Simulation summary

Al2CS (I-42d) by SevenNet-l3i5 (machine-learned potential) => bulk modulus K 117 GPa
monoclinic Sr₂SnBr₈ (C2/m) by DD-r²SCANH => calculated direct band gap 2.851 eV, median photon energy of the optical transitions 9.245 eV
tetragonal ordered MgS₀.₅Se₀.₂₅Te₀.₂₅ (P4̄m2) by DFT (LDA) => atomic volume 26 Å³ per atom
delta-AuSn (P6₃/mmc) by PBEsol+D3(BJ)+SOC => DOS near E_F (about ±0.2 eV) 0.347 states/eV per atom, average v_F 10.73 10⁵ m/s
rhombohedral ordered Cd₀.₇₅Zn₀.₂₅Te (R3m) by DFT-r2SCAN => directionally averaged hole effective mass (harmonic mean) 0.219 mₑ
triclinic SrAg₂SnS₃Se (P1), uniaxial [010] strain of -0.75% by PET-OMat-S (machine-learned potential) => elastic strain energy 0.090 meV/atom, uniaxial stress σ (positive in tension) -0.161 GPa
Ba5As2OTe (P4/mmm), on the lattice of Ba5Sb2OTe by MN12-SX => calculated electronic band gap 1.0 eV
orthorhombic PbZn₂SnSe₄ (Pmmm), cell parameters taken from PbZn₂SnS₄ by MVS => calculated electronic band gap 0.0 eV
monoclinic Al₂TeS₄ (C2/m) by rev-vdW-DF2 => atomic volume 23 Å³ per atom
rhombohedral In₃B₂As₂Sb₃ (R3m) by DFT-PBEsol => calculated electronic band gap 0.0 eV
rhombohedral RbPrS₂ (R3̄m), (0001)-plane biaxial strain: +1.5%, cell clamped out of plane by DFT-PBEsol => DOS near E_F (about ±0.2 eV) 2.162 states/eV per atom, average v_F 0.400 10⁵ m/s, spin polarization near the Fermi level 100 %, maximum spin magnetic moment on a single atom 1.914 Bohr magnetons, elastic strain energy 3.953 meV/atom, mean biaxial stress (tension positive) 1.428 GPa
YCu4Al2 (I4/mmm) by GAM => E_f -0.2 eV atom⁻¹
rhombohedral PtCo₃Ga₄ (R3), ferromagnetic (0001) planes stacked antiferromagnetically by DFT-PBEsol => DOS near E_F (about ±0.4 eV) 0.859 states/eV per atom, maximum spin magnetic moment on a single atom 0.000 Bohr magnetons, energy difference ΔE relative to the calculation started from ferromagnetic (FM) order 1.18 meV per Co atom
trigonal Mn₂Rh₃Sb (P3̄m1), +3% (0001) biaxial strain by mBEEF => net magnetization 1.7 μB/atom
orthorhombic Co₂C (Pnnm), uniaxial [100] strain of -0.75% by DFT-r2SCAN (remark: doubtful: the average over energy may be far from the value at the Fermi level itself, and can even change the other way) => DOS near E_F (about ±0.2 eV) 0.874 states/eV per atom
C3H7PO2 (P-1), at 1 GPa by HSE06+D3 => atomic volume 10 Å³ per atom
monoclinic MoSe₂ (C2/m), +2.25% (100) biaxial strain by vdW-DF2 => elastic strain energy 10.08 meV/atom, mean biaxial stress (tension positive) 2.755 GPa
trigonal Ta₃Si₅C₈ (P3m1) by DFT-r2SCAN => E_f -0.1 eV atom⁻¹
cubic TaRhNi₄ (F4̄3m) by DFT-PBEsol => atomic volume 12 Å³ per atom
orthorhombic PtIrNi₂Al₄ (Pmm2) by DFT (LDA) => DOS near E_F (about ±0.2 eV) 0.341 states/eV per atom
rhombohedral ordered Sr₁.₅Ca₂.₅NiS₆ (R32), -2.4% (112̄0) biaxial strain by DFT-PBEsol => atomic volume 21 Å³ per atom
cubic FeNi (Pm3̄m), cell parameters taken from FePd by DFT-PBEsol => net magnetization 1.9 μB/atom [measured: unstrained Fe0.5Ni0.5 (alloy, Fm-3m): saturation moment per atom 1.69 μB (experimental value quoted from Swartzendruber et al.)]
tetragonal Hf₂MoPt (P4/mmm) by PBEsol+DMFT => maximum dynamically screened moment of a d shell in the paramagnetic state 0.147 Bohr magnetons, max. d-shell μ_inst 1.708 Bohr magnetons, mass enhancement factor 1.072
Rh2MnIn (P4/mmm), spins parallel by optPBE-vdW => maximum spin magnetic moment on a single atom 3.634 Bohr magnetons